Relaxed structures from a DFT study of interstitial As in Sb2S3 (Pnma)

They can include metastable forms and reference structures, such as a clean host or a free molecule. Learned potentials proposed many of the starting structures, and made any amorphous part.

A periodic cell (AsS36Sb24, charge -1), relaxed in r2SCAN+rVV10 with forces of up to 0.25 eV/Å left:
61
Lattice="0 0 -11.2231 0 -11.4668 0 -11.522 0 0" pbc="T T T"
Sb -4.194 -10.383 -11.164
Sb -7.905 -10.121 -11.116
Sb -9.753 -6.807 -10.459
Sb -1.992 -6.914 -10.392
Sb -5.908 -6.768 -10.359
S -1.77 -1.511 -10.194
S -9.52 -1.416 -10.201
S -5.657 -1.447 -10.216
S -1.99 -9.127 -9.354
S -9.644 -8.973 -9.305
S -5.897 -8.996 -9.332
Sb -11.388 -2.579 -8.911
Sb -7.6 -2.488 -8.903
Sb -3.74 -2.54 -8.923
S -7.667 -6.051 -8.666
S -0.141 -6.123 -8.697
S -3.886 -6.152 -8.648
S -11.404 -0.525 -7.419
S -7.558 -0.461 -7.42
S -3.721 -0.506 -7.424
Sb -3.87 -8.194 -7.183
Sb -0.033 -8.203 -7.204
Sb -7.694 -8.145 -7.209
S -9.437 -3.4 -6.652
S -5.659 -3.417 -6.678
S -1.788 -3.43 -6.681
S -9.615 -7.025 -5.954
S -5.779 -7.101 -5.862
S -1.94 -7.148 -5.912
Sb -5.616 -1.165 -5.662
Sb -1.781 -1.183 -5.653
Sb -9.496 -1.123 -5.667
Sb -11.382 -4.57 -4.897
Sb -3.688 -4.639 -4.931
Sb -7.533 -4.507 -4.897
S -11.391 -9.907 -4.732
S -7.71 -9.981 -4.569
S -3.961 -9.937 -4.481
S -3.711 -2.363 -3.991
S -11.397 -2.28 -3.963
S -7.545 -2.244 -3.89
Sb -9.617 -8.833 -3.422
Sb -2.008 -8.9 -3.218
Sb -5.842 -8.823 -3.244
S -1.781 -5.189 -3.164
S -5.607 -5.168 -3.145
S -9.476 -5.147 -3.14
As -1.327 -11.253 -2.224
S -9.638 -10.802 -1.707
S -3.346 -0.499 -1.66
S -6.137 -10.806 -1.635
Sb -9.465 -3.139 -1.6
Sb -5.583 -3.126 -1.646
Sb -1.774 -3.16 -1.54
S -3.758 -8.24 -1.167
S -0.029 -7.955 -0.898
S -7.782 -7.849 -0.873
S -3.696 -4.276 -0.355
S -7.521 -4.223 -0.379
S -11.334 -4.299 -0.329
Sb -0.082 -10.288 -0.01

A periodic cell (AsS36Sb24, charge -1), relaxed in r2SCAN+rVV10 with forces of up to 0.31 eV/Å left:
61
Lattice="0 0 -11.2231 0 -11.4668 0 -11.522 0 0" pbc="T T T"
Sb -3.901 -10.453 -11.051
Sb -7.662 -10.337 -11.14
S -2.881 -4.266 -10.924
Sb -5.636 -7.01 -10.509
Sb -1.827 -7.039 -10.357
Sb -9.521 -6.937 -10.389
S -5.716 -1.643 -10.294
S -9.586 -1.436 -10.229
S -1.868 -1.323 -10.221
S -5.753 -9.459 -9.359
S -1.877 -9.322 -9.387
S -9.573 -9.207 -9.443
Sb -7.699 -2.569 -8.925
Sb -11.521 -2.488 -8.934
Sb -3.781 -2.492 -8.846
S -11.497 -6.252 -8.666
S -3.791 -6.33 -8.722
S -7.724 -6.229 -8.655
S -7.653 -0.499 -7.514
S -0.042 -0.463 -7.464
S -3.805 -0.412 -7.428
Sb -7.655 -8.272 -7.208
Sb -3.814 -8.343 -7.163
Sb -11.494 -8.285 -7.109
S -5.705 -3.369 -6.761
S -9.683 -3.322 -6.808
S -1.914 -3.375 -6.663
S -9.569 -7.22 -5.86
S -5.72 -7.212 -5.944
S -1.902 -7.185 -5.9
Sb -9.587 -1.094 -5.731
Sb -5.77 -1.118 -5.689
Sb -1.93 -1.096 -5.678
Sb -7.786 -4.522 -5.116
Sb -3.867 -4.452 -4.946
Sb -0.041 -4.5 -4.853
S -7.665 -10.073 -4.537
S -3.851 -10.066 -4.539
S -0.038 -10.008 -4.543
S -7.713 -2.234 -4.159
S -11.466 -2.197 -3.964
S -3.882 -2.202 -3.965
S -5.968 -5.132 -3.398
S -9.539 -5.114 -3.254
Sb -9.592 -8.968 -3.222
Sb -5.768 -9.018 -3.226
Sb -1.933 -8.957 -3.244
S -1.904 -5.05 -3.128
S -9.594 -11.015 -1.786
S -1.93 -10.983 -1.756
S -5.756 -11.027 -1.707
Sb -9.458 -3.119 -1.652
Sb -5.896 -3.259 -1.589
Sb -1.67 -3.043 -1.497
S -11.487 -8.095 -1.056
As -4.341 -5.248 -1.13
S -7.656 -8.091 -0.987
S -3.867 -8.19 -0.85
S -11.29 -4.23 -0.453
S -7.759 -4.382 -0.356
Sb -0.015 -10.358 -0.072

A periodic cell (AsS36Sb24, charge -3), relaxed in r2SCAN+rVV10:
61
Lattice="0 0 -11.2231 0 -11.4668 0 -11.522 0 0" pbc="T T T"
Sb -1.905 -6.904 -10.454
Sb -5.65 -6.907 -10.425
Sb -9.529 -6.814 -10.239
S -5.838 -1.539 -10.081
S -1.971 -1.541 -10.115
S -9.606 -1.503 -10.033
S -9.624 -9.161 -9.324
S -5.768 -9.053 -9.164
S -1.857 -9.042 -9.199
Sb -7.785 -2.799 -8.911
Sb -3.773 -2.63 -8.728
Sb -11.49 -2.637 -8.628
S -7.774 -6.217 -8.474
S -3.797 -6.16 -8.547
S -11.43 -6.147 -8.455
S -7.58 -0.628 -7.419
S -3.878 -0.557 -7.372
S -0.108 -0.476 -7.415
Sb -7.674 -8.373 -7.259
Sb -3.821 -8.298 -7.299
Sb -0.007 -8.268 -7.22
S -9.672 -3.367 -6.785
S -1.947 -3.411 -6.638
S -5.714 -3.52 -6.519
S -5.752 -7.242 -5.866
S -9.568 -7.241 -5.709
S -1.918 -7.241 -5.746
Sb -9.526 -1.102 -5.652
Sb -5.815 -1.205 -5.613
Sb -1.869 -1.172 -5.6
S -7.863 -10.244 -4.695
Sb -11.493 -4.553 -4.702
Sb -7.751 -4.581 -4.744
Sb -4.058 -4.599 -4.686
S -11.453 -10.198 -4.638
S -3.958 -10.089 -4.542
S -7.795 -2.204 -3.966
S -11.48 -2.209 -3.942
S -3.81 -2.31 -3.8
Sb -9.627 -8.889 -3.655
Sb -5.847 -8.725 -3.565
Sb -1.984 -8.827 -3.544
S -5.999 -5.079 -3.109
S -9.604 -5.138 -2.992
S -1.753 -5.12 -3.024
S -3.921 -7.29 -2.486
S -1.832 -11.123 -1.884
S -5.931 -10.874 -1.837
S -9.607 -10.934 -1.626
Sb -1.769 -3.149 -1.397
Sb -9.547 -3.162 -1.252
Sb -5.24 -2.367 -1.248
S -0.07 -7.994 -0.926
S -7.633 -7.924 -0.807
As -3.795 -8.356 -0.507
S -3.767 -4.226 -0.363
Sb -3.818 -11.38 -0.341
S -11.468 -4.346 -0.163
Sb -0.028 -10.283 -0.08
Sb -7.713 -10.257 -0.031
S -7.845 -4.352 -0.044

A periodic cell (AsS72Sb48, charge -3), relaxed in r2SCAN+rVV10:
121
Lattice="0 11.4668 -11.2231 0 -11.4668 -11.2231 -11.522 0 -11.2231" pbc="T T T"
Sb -11.435 3.135 -29.776
Sb -9.549 -1.168 -28.158
S -11.507 1.424 -27.008
S -7.701 1.409 -26.956
S -7.671 -2.33 -26.462
Sb -9.615 2.548 -25.74
S -9.71 -5.181 -25.593
S -9.67 0.541 -24.203
S -5.774 0.516 -24.194
Sb -9.616 -3.172 -23.787
Sb -5.184 -2.577 -23.599
S -7.7 3.439 -23.486
S -11.518 -8.017 -23.421
S -7.603 7.132 -22.774
S -11.296 7.054 -22.604
Sb -3.846 1.182 -22.488
Sb -11.44 -10.269 -22.438
S -8.036 -4.371 -22.445
Sb -7.749 1.226 -22.425
Sb -9.734 4.627 -21.71
Sb -9.51 -6.892 -21.629
Sb -5.769 4.577 -21.603
S -9.593 -1.381 -21.446
S -5.665 -1.414 -21.421
S -1.971 -1.394 -21.373
S -9.613 9.985 -21.43
S -5.794 2.275 -20.717
S -1.91 2.287 -20.678
S -9.601 2.321 -20.644
S -9.658 -9.176 -20.539
Sb -7.779 -2.584 -20.135
Sb -11.416 8.859 -20.1
Sb -7.596 8.845 -20
S -7.669 -6.295 -19.86
S -3.882 -6.292 -19.866
Sb -3.814 -2.609 -19.937
S -11.51 5.222 -19.897
S -7.643 5.232 -19.89
S -3.862 5.161 -19.9
S -7.581 -0.425 -18.758
S -3.824 -0.48 -18.675
S -0.036 -0.481 -18.702
S -7.68 10.959 -18.68
Sb -7.792 3.126 -18.515
Sb -7.666 -8.339 -18.387
Sb -3.766 3.016 -18.348
S -9.496 -3.287 -18.081
S -5.78 8.035 -18.072
S -9.689 8.099 -18.047
S -5.732 -3.359 -17.927
S -1.971 -3.397 -17.932
S -9.592 -7.243 -17.158
S -1.951 4.238 -17.161
S -9.608 4.253 -17.159
S -5.759 4.262 -17.198
S -5.762 -7.22 -17.096
S -1.921 -7.215 -17.132
Sb -9.637 -1.086 -16.945
Sb -5.844 -1.084 -16.926
Sb -1.913 -1.093 -16.901
Sb -5.724 10.18 -16.865
Sb -3.466 6.713 -16.221
Sb -11.348 -4.534 -16.067
Sb -3.863 -4.48 -16.142
Sb -0.057 -4.545 -16.069
Sb -7.802 6.79 -16.052
Sb -7.672 -4.527 -16.031
S -3.644 1.386 -16.021
S -7.734 1.503 -15.831
S -3.833 -10.057 -15.742
S -11.396 -2.184 -15.28
S -3.831 9.049 -15.335
S -0.01 -2.257 -15.194
S -7.683 -2.198 -15.215
S -3.854 -2.237 -15.147
Sb -5.919 3.203 -14.891
Sb -1.959 2.594 -14.748
Sb -9.601 2.544 -14.596
Sb -5.772 -8.925 -14.499
Sb -1.915 -8.929 -14.512
S -1.651 6.401 -14.502
S -1.933 -5.169 -14.385
S -5.787 -5.143 -14.374
S -9.536 -5.15 -14.335
S -4.478 5.51 -14.229
As -6.692 5.651 -13.903
S -1.881 -10.939 -12.967
S -9.559 0.528 -12.994
S -1.972 0.574 -13.027
S -5.763 0.55 -12.938
Sb -5.767 -3.115 -12.757
Sb -1.946 -3.127 -12.811
Sb -9.609 -3.139 -12.514
Sb -2.284 8.86 -12.358
S -3.83 -8.03 -12.254
S -0.027 3.49 -12.162
S -3.84 3.366 -12.059
S -7.719 3.341 -12.04
S -3.847 -4.311 -11.638
S -0.105 -4.318 -11.571
S -3.736 7.102 -11.376
Sb -7.585 0.993 -11.259
Sb -3.926 1.025 -11.258
Sb -0.11 1.167 -11.293
Sb -5.764 4.459 -10.46
Sb -1.905 -6.907 -10.419
Sb -2.025 4.52 -10.435
S -1.908 -1.468 -10.253
S -5.733 -1.544 -10.174
S -5.763 2.221 -9.407
S -1.893 2.303 -9.365
Sb -3.805 -2.589 -8.863
Sb -0.014 -2.514 -8.91
S -0.053 -6.217 -8.658
S -3.819 -0.523 -7.458
S -0.015 -0.436 -7.491
Sb -3.842 3.142 -7.159
Sb -0.034 3.16 -7.249
S -1.771 -3.367 -6.819
Sb -1.918 -1.166 -5.702
S -0.007 1.403 -4.545

A periodic cell (AsS36Sb24, charge -1), relaxed in r2SCAN+rVV10 with forces of up to 0.12 eV/Å left:
61
Lattice="0 0 -11.2231 0 -11.4668 0 -11.522 0 0" pbc="T T T"
S -6.481 -1.254 -10.843
Sb -9.627 -6.909 -10.503
Sb -5.806 -6.931 -10.538
Sb -1.909 -6.89 -10.528
S -9.809 -1.46 -10.229
S -1.773 -1.242 -10.153
S -5.778 -9.222 -9.598
S -1.945 -9.184 -9.607
S -9.642 -9.134 -9.439
Sb -7.353 -2.89 -9.278
As -3.901 -0.985 -9.298
Sb -4.413 -3.572 -8.892
Sb -0.036 -2.598 -8.934
S -3.84 -6.469 -8.763
S -7.657 -6.248 -8.748
S -0.053 -6.233 -8.739
S -7.542 -0.655 -7.387
S -11.47 -0.584 -7.314
Sb -11.501 -8.263 -7.236
Sb -7.668 -8.274 -7.229
S -3.712 -0.304 -7.155
Sb -3.817 -8.394 -7.086
S -9.591 -3.513 -6.502
S -5.605 -3.434 -6.394
S -1.892 -3.449 -6.435
S -9.583 -7.145 -5.99
S -5.725 -7.141 -5.978
S -1.915 -7.154 -5.939
Sb -9.464 -1.182 -5.728
Sb -5.803 -1.109 -5.586
Sb -1.741 -1.218 -5.448
Sb -11.428 -4.536 -4.776
Sb -7.689 -4.59 -4.698
Sb -3.764 -4.544 -4.733
S -0.032 -9.969 -4.642
S -7.716 -9.918 -4.635
S -3.878 -9.9 -4.52
S -7.627 -2.256 -3.84
S -11.446 -2.271 -3.742
S -3.751 -2.306 -3.648
Sb -5.84 -8.727 -3.351
Sb -9.639 -8.897 -3.332
Sb -1.899 -8.829 -3.345
S -5.742 -5.234 -3.018
S -9.541 -5.119 -2.989
S -1.853 -5.175 -2.922
S -9.626 -10.954 -1.89
S -1.888 -10.9 -1.873
S -5.837 -10.8 -1.901
Sb -5.775 -3.065 -1.658
Sb -1.851 -3.079 -1.606
Sb -9.598 -2.998 -1.306
S -3.858 -7.869 -1.158
S -7.725 -7.893 -1.104
S -11.501 -7.969 -1.043
S -7.617 -4.343 -0.275
Sb -3.876 -10.151 -0.17
S -11.471 -4.252 -0.223
S -3.862 -4.089 -0.225
Sb -7.71 -10.271 -0.133
Sb -0.034 -10.29 -0.076

A periodic cell (AsS36Sb24, charge +3), relaxed in r2SCAN+rVV10 with forces of up to 0.32 eV/Å left:
61
Lattice="0 0 -11.2231 0 -11.4668 0 -11.522 0 0" pbc="T T T"
Sb -5.788 -6.902 -10.643
Sb -1.974 -6.873 -10.523
Sb -9.597 -6.848 -10.51
S -9.735 -1.463 -10.09
S -1.8 -1.479 -10.093
S -5.757 -1.436 -10.084
S -5.788 -9.253 -9.691
Sb -0.022 -10.916 -9.519
S -2.04 -9.159 -9.502
S -9.526 -9.144 -9.513
S -7.679 -6.269 -8.83
S -3.882 -6.275 -8.831
S -0.019 -6.225 -8.779
Sb -11.509 -2.79 -8.772
Sb -7.646 -2.508 -8.75
Sb -3.873 -2.524 -8.759
S -7.717 -0.481 -7.298
S -3.777 -0.495 -7.302
Sb -7.636 -8.264 -7.225
Sb -3.888 -8.262 -7.231
Sb -11.518 -8.198 -7.186
S -11.506 -0.762 -7.177
S -5.747 -3.372 -6.696
S -9.554 -3.471 -6.515
S -1.923 -3.477 -6.508
S -9.545 -7.106 -6.006
S -5.762 -7.075 -6.002
S -1.962 -7.109 -6.01
Sb -5.738 -1.135 -5.624
Sb -9.496 -1.237 -5.428
Sb -1.977 -1.239 -5.437
S -0.047 -9.858 -4.785
Sb -11.494 -4.566 -4.842
Sb -7.626 -4.595 -4.747
Sb -3.826 -4.595 -4.745
S -7.704 -9.978 -4.648
S -3.901 -9.977 -4.65
S -11.502 -2.344 -3.777
S -7.61 -2.297 -3.819
S -3.876 -2.296 -3.825
Sb -9.616 -8.754 -3.554
Sb -1.98 -8.751 -3.554
Sb -5.795 -8.866 -3.356
S -9.539 -5.217 -3.072
S -1.925 -5.222 -3.072
S -5.732 -5.204 -2.988
S -9.729 -10.913 -2.079
S -1.849 -10.918 -2.079
S -5.79 -10.936 -1.871
Sb -1.882 -3.197 -1.551
Sb -9.56 -3.2 -1.547
Sb -5.72 -3.181 -1.431
S -0.027 -7.976 -1.264
S -7.733 -8.018 -1.108
S -3.836 -8.028 -1.109
As -0.029 -10.162 -0.984
S -11.482 -4.324 -0.32
S -7.66 -4.276 -0.222
S -3.773 -4.271 -0.224
Sb -7.671 -10.263 -0.103
Sb -3.921 -10.284 -0.122

A periodic cell (AsS36Sb24, atomic moments summing to 0.5 μB), relaxed in r2SCAN+rVV10 with forces of up to 0.12 eV/Å left:
61
Lattice="0 0 -11.2231 0 -11.4668 0 -11.522 0 0" pbc="T T T"
S -6.372 -1.28 -10.615
Sb -9.552 -6.886 -10.459
Sb -5.762 -6.913 -10.531
Sb -1.838 -6.855 -10.506
S -9.748 -1.479 -10.151
S -1.631 -1.29 -10.208
S -1.907 -9.138 -9.558
S -5.724 -9.185 -9.547
S -9.591 -9.116 -9.406
As -3.761 -1.063 -9.376
Sb -7.72 -2.695 -9.212
Sb -4.492 -3.636 -9.07
Sb -0.032 -2.632 -8.869
S -3.783 -6.354 -8.723
S -7.625 -6.224 -8.716
S 0.001 -6.206 -8.708
S -7.664 -0.629 -7.395
S -11.518 -0.59 -7.312
Sb -11.471 -8.251 -7.219
Sb -7.633 -8.26 -7.223
S -3.735 -0.312 -7.247
Sb -3.789 -8.335 -7.035
S -9.622 -3.486 -6.514
S -5.686 -3.449 -6.485
S -1.953 -3.449 -6.51
S -9.549 -7.159 -5.956
S -5.707 -7.128 -5.925
S -1.873 -7.138 -5.894
Sb -9.561 -1.158 -5.69
Sb -5.858 -1.156 -5.616
Sb -1.86 -1.208 -5.509
Sb -0.005 -4.546 -4.858
Sb -7.708 -4.583 -4.788
Sb -3.849 -4.544 -4.765
S -7.676 -9.975 -4.603
S 0 -9.994 -4.609
S -3.841 -9.915 -4.532
S -7.648 -2.266 -3.863
S -11.51 -2.297 -3.786
S -3.83 -2.293 -3.72
Sb -9.597 -8.937 -3.316
Sb -5.801 -8.792 -3.311
Sb -1.867 -8.84 -3.318
S -9.577 -5.163 -3.061
S -5.786 -5.203 -3.033
S -1.905 -5.173 -2.996
S -9.585 -10.958 -1.826
S -5.778 -10.851 -1.834
S -1.864 -10.888 -1.82
Sb -1.831 -3.085 -1.655
Sb -5.823 -3.074 -1.643
Sb -9.612 -3.138 -1.507
S -3.828 -7.851 -1.134
S -11.47 -7.947 -1.02
S -7.674 -7.91 -1.047
S -11.495 -4.261 -0.282
S -7.695 -4.312 -0.292
S -3.858 -4.148 -0.293
Sb -7.652 -10.269 -0.074
Sb -3.826 -10.121 -0.112
Sb -11.519 -10.242 -0.046

A periodic cell (AsS36Sb24, charge -2, atomic moments summing to 0.5 μB), relaxed in r2SCAN+rVV10 with forces of up to 0.25 eV/Å left:
61
Lattice="0 0 -11.2231 0 -11.4668 0 -11.522 0 0" pbc="T T T"
Sb -5.726 -6.962 -10.358
Sb -1.956 -6.946 -10.36
Sb -9.606 -6.856 -10.32
S -5.811 -1.578 -10.108
S -9.601 -1.496 -10.069
S -1.919 -1.542 -10.091
S -9.618 -9.193 -9.466
S -5.835 -9.079 -9.066
S -1.841 -9.081 -9.088
Sb -7.754 -2.672 -8.786
Sb -3.823 -2.624 -8.775
Sb -11.49 -2.618 -8.749
S -11.418 -6.183 -8.548
S -7.796 -6.185 -8.539
S -3.83 -6.142 -8.533
S -7.636 -0.575 -7.392
S -3.856 -0.552 -7.373
S -0.02 -0.521 -7.388
Sb -7.672 -8.267 -7.181
Sb -3.844 -8.262 -7.239
Sb -0.017 -8.273 -7.185
S -5.739 -3.463 -6.555
S -9.594 -3.42 -6.639
S -1.917 -3.425 -6.599
S -5.785 -7.184 -5.828
S -1.879 -7.201 -5.8
S -9.592 -7.127 -5.66
Sb -5.762 -1.179 -5.602
Sb -1.888 -1.167 -5.596
Sb -9.57 -1.114 -5.604
S -11.414 -10.168 -4.687
S -7.867 -10.198 -4.717
Sb -11.477 -4.515 -4.746
Sb -7.689 -4.514 -4.748
Sb -3.859 -4.543 -4.728
S -3.911 -10.052 -4.602
S -11.509 -2.207 -3.868
S -7.709 -2.201 -3.863
S -3.807 -2.245 -3.848
Sb -9.62 -8.829 -3.658
Sb -1.94 -8.862 -3.483
Sb -5.836 -8.827 -3.476
S -5.815 -5.033 -3.058
S -9.596 -5.115 -3.002
S -1.832 -5.086 -3.038
S -3.893 -7.454 -2.343
S -5.911 -10.987 -1.934
S -1.82 -11.044 -1.941
S -9.615 -10.923 -1.632
Sb -9.566 -3.1 -1.418
Sb -1.894 -3.094 -1.412
Sb -5.672 -2.981 -1.339
S -7.601 -7.952 -0.87
S -0.088 -7.947 -0.897
Sb -3.868 -11.353 -0.479
As -3.84 -8.452 -0.337
S -7.66 -4.267 -0.259
S -3.808 -4.317 -0.277
S -11.467 -4.283 -0.231
Sb -11.515 -10.242 -0.051
Sb -7.735 -10.255 -0.044

A periodic cell (AsS72Sb48, charge -3), relaxed in r2SCAN+rVV10:
121
Lattice="0 11.4668 -11.2231 0 -11.4668 -11.2231 -11.522 0 -11.2231" pbc="T T T"
Sb -9.46 -1.17 -28.076
Sb -11.411 -4.572 -27.175
S -7.904 1.265 -27.172
S -7.712 -2.276 -26.394
S -11.497 -2.22 -26.376
Sb -9.596 2.581 -25.948
S -9.613 6.273 -25.567
S -9.579 -5.175 -25.461
S -5.88 0.546 -24.337
S -9.562 0.555 -24.161
Sb -9.619 -3.16 -23.835
Sb -5.258 -2.487 -23.651
S -7.61 3.523 -23.344
Sb -3.773 -0.011 -22.811
As -3.842 3.039 -22.807
S -7.657 7.167 -22.785
S -11.41 7.083 -22.737
S -7.914 -4.323 -22.544
Sb -11.505 1.176 -22.487
Sb -7.699 1.216 -22.507
Sb -9.611 -6.866 -21.567
Sb -9.556 4.575 -21.553
Sb -5.67 4.594 -21.605
S -1.906 -1.594 -21.379
S -9.651 -1.466 -21.353
S -9.543 9.971 -21.353
S -5.859 -1.562 -21.326
S -9.644 -9.227 -20.715
S -9.608 2.269 -20.668
S -5.868 2.425 -20.371
S -1.808 2.439 -20.372
Sb -7.825 -2.818 -20.295
Sb -7.641 8.882 -20.089
S -7.675 -6.331 -19.895
S -3.839 -6.257 -19.9
Sb -3.71 -2.654 -19.915
Sb -11.366 8.885 -19.943
S -3.833 5.304 -19.8
S -11.325 -6.154 -19.747
S -7.867 5.278 -19.739
S -7.666 -0.597 -18.665
S -3.857 -0.516 -18.652
S -0.042 -0.468 -18.642
S -7.583 10.928 -18.637
Sb -7.591 3.14 -18.536
Sb -0.084 3.191 -18.537
Sb -3.831 3.222 -18.401
Sb -7.713 -8.355 -18.297
S -9.586 8.077 -18.016
S -9.677 -3.468 -17.899
S -1.94 -3.396 -17.923
S -5.719 -3.461 -17.839
S -5.745 7.96 -17.806
S -1.997 -7.269 -17.068
S -5.735 -7.231 -17.124
S -5.802 4.235 -17.106
S -1.881 4.266 -17.099
S -9.407 -7.19 -16.946
Sb -9.601 -1.168 -16.921
Sb -5.838 -1.147 -16.945
Sb -1.852 -1.145 -16.867
S -9.807 4.276 -16.937
Sb -5.713 10.231 -16.827
Sb -7.815 -4.558 -16.095
Sb -3.933 -4.514 -16.102
Sb -7.565 6.845 -15.995
S -3.924 -10.104 -15.861
S -11.324 1.267 -15.937
Sb -3.935 6.793 -15.933
S -7.67 1.402 -15.725
S -3.839 1.43 -15.741
S -0.031 1.398 -15.74
S -7.724 -2.255 -15.149
S -3.824 -2.299 -15.071
S -3.815 9.139 -15.112
Sb -9.638 2.614 -14.754
Sb -5.799 -8.866 -14.699
Sb -1.977 -8.943 -14.696
Sb -1.924 2.538 -14.495
Sb -5.767 2.556 -14.504
S -1.791 -5.173 -14.353
S -5.868 -5.136 -14.395
S -1.915 6.231 -14.288
S -5.807 6.291 -14.305
S -3.861 -7.444 -13.61
S -1.859 -11.132 -13.192
S -5.78 0.519 -12.98
S -1.92 0.515 -12.973
S -9.667 0.551 -12.943
Sb -9.573 -3.204 -12.779
Sb -1.91 -3.168 -12.833
Sb -5.773 -3.14 -12.836
Sb -1.818 8.228 -12.663
S -0.158 -8.008 -12.21
S -3.849 3.43 -12.213
S -7.672 3.461 -12.191
S -0.012 3.452 -12.176
S -3.851 -4.302 -11.629
S -0.061 -4.283 -11.499
S -3.776 7.165 -11.544
Sb 0.001 -10.275 -11.301
Sb -7.753 1.172 -11.262
Sb -3.885 1.164 -11.216
Sb -5.777 4.517 -10.512
Sb -1.971 -6.896 -10.432
Sb -1.853 4.536 -10.409
S -5.734 -1.453 -10.219
S -1.957 -1.463 -10.192
S -5.75 2.28 -9.479
S -1.948 2.274 -9.447
Sb -3.858 -2.555 -8.951
Sb -0.08 -2.594 -8.864
S -0.038 5.178 -8.616
S -3.839 -0.576 -7.402
S -0.035 -0.536 -7.429
Sb -3.853 3.146 -7.274
Sb -0.001 3.116 -7.053
S -1.918 -3.461 -6.644
Sb -1.901 -1.219 -5.618
Sb -0.1 -4.57 -4.921
S -0.012 -2.309 -3.926

A periodic cell (AsS72Sb48, charge -1), relaxed in r2SCAN+rVV10:
121
Lattice="0 11.4668 -11.2231 0 -11.4668 -11.2231 -11.522 0 -11.2231" pbc="T T T"
Sb -9.556 -1.188 -28.065
Sb -11.477 -4.551 -27.268
S -7.874 1.223 -27.129
S -11.519 1.385 -26.924
S -11.485 -2.259 -26.305
S -7.673 -2.309 -26.338
Sb -9.562 2.513 -25.85
S -9.593 -5.202 -25.532
S -9.62 6.269 -25.535
S -5.739 0.512 -24.262
S -9.519 0.543 -24.116
Sb -9.583 -3.186 -24.007
Sb -5.755 -3.226 -24.004
S -11.514 3.428 -23.386
S -7.593 3.519 -23.3
S -11.501 -4.277 -22.753
As -3.84 3.36 -22.753
S -7.716 7.18 -22.752
S -7.673 -4.319 -22.744
Sb -3.844 0.729 -22.653
Sb -11.487 -10.208 -22.374
Sb -7.73 1.253 -22.359
Sb -9.574 -6.878 -21.578
Sb -9.633 4.581 -21.566
Sb -5.833 4.689 -21.47
S -9.584 -1.477 -21.364
S -5.772 -1.505 -21.368
S -1.902 -1.503 -21.365
S -9.62 9.993 -21.36
S -9.609 -9.192 -20.672
S -9.597 2.267 -20.66
S -5.862 2.455 -20.358
S -1.822 2.46 -20.366
Sb -11.513 -2.59 -20.13
Sb -7.682 -2.586 -20.089
Sb -3.837 -2.554 -20.07
Sb -11.518 8.887 -20.078
Sb -7.703 8.88 -20.109
S -7.633 -6.309 -19.87
S -3.839 -6.267 -19.901
S -11.31 -6.188 -19.718
S -7.893 5.273 -19.71
S -3.844 5.325 -19.735
S -7.663 -0.53 -18.611
S -3.841 -0.506 -18.595
S -0.019 -0.527 -18.603
S -7.654 10.917 -18.629
Sb -7.647 3.157 -18.411
Sb -3.832 3.227 -18.37
Sb -0.019 3.168 -18.411
Sb -7.686 -8.329 -18.281
S -9.637 -3.454 -17.877
S -9.572 8.001 -17.867
S -5.745 -3.431 -17.815
S -1.939 -3.43 -17.814
S -5.754 7.983 -17.841
S -5.72 -7.23 -17.091
S -1.974 -7.238 -17.089
S -1.859 4.255 -17.053
S -9.448 -7.204 -16.965
S -5.817 4.247 -17.045
S -9.766 4.261 -16.963
Sb -9.653 -1.179 -16.852
Sb -1.907 -1.156 -16.854
Sb -5.756 10.258 -16.879
Sb -5.796 -1.16 -16.846
Sb -7.736 -4.549 -16.053
Sb -3.848 -4.523 -16.055
Sb -7.679 6.885 -16.107
Sb -3.841 6.871 -16.071
S -3.853 -10.09 -15.872
S -11.335 1.243 -15.913
S -7.682 1.392 -15.698
S -3.84 1.43 -15.703
S -7.72 -2.257 -15.095
S -3.839 9.144 -15.101
S -3.845 -2.282 -15.044
Sb -5.793 -8.937 -14.686
Sb -1.921 -8.924 -14.694
Sb -9.643 2.537 -14.645
Sb -5.766 2.541 -14.471
Sb -1.911 2.532 -14.464
S -1.838 -5.15 -14.334
S -5.856 -5.145 -14.337
S -5.77 6.239 -14.321
S -1.909 6.239 -14.321
S -3.856 -7.494 -13.633
S -1.95 -10.95 -13.039
S -5.79 0.495 -12.961
S -1.904 0.499 -12.951
S -9.695 0.55 -12.904
Sb -9.629 -3.185 -12.775
Sb -1.905 -3.152 -12.798
Sb -5.796 -3.149 -12.791
Sb -1.925 8.241 -12.777
S -7.69 3.44 -12.165
S -3.836 3.399 -12.199
S -0.102 -7.936 -12.083
S -3.85 -4.293 -11.583
S -3.837 7.136 -11.531
S -0.006 7.145 -11.517
Sb -7.702 1.147 -11.252
Sb -3.865 1.143 -11.186
Sb -0.004 1.144 -11.233
Sb -5.775 4.517 -10.457
Sb -1.895 4.523 -10.428
Sb -1.835 -6.779 -10.266
S -5.773 -1.485 -10.178
S -1.926 -1.484 -10.182
S -1.947 2.249 -9.458
S -5.75 2.253 -9.463
Sb -3.848 -2.588 -8.945
S -0.046 5.164 -8.629
S -3.848 -0.573 -7.417
S -0.031 -0.557 -7.415
Sb -3.848 3.146 -7.246
Sb -0.001 3.12 -7.053
S -1.936 -3.483 -6.627
Sb -1.931 -1.213 -5.656
Sb -0.01 -4.581 -4.88
S -0.013 -2.302 -3.904
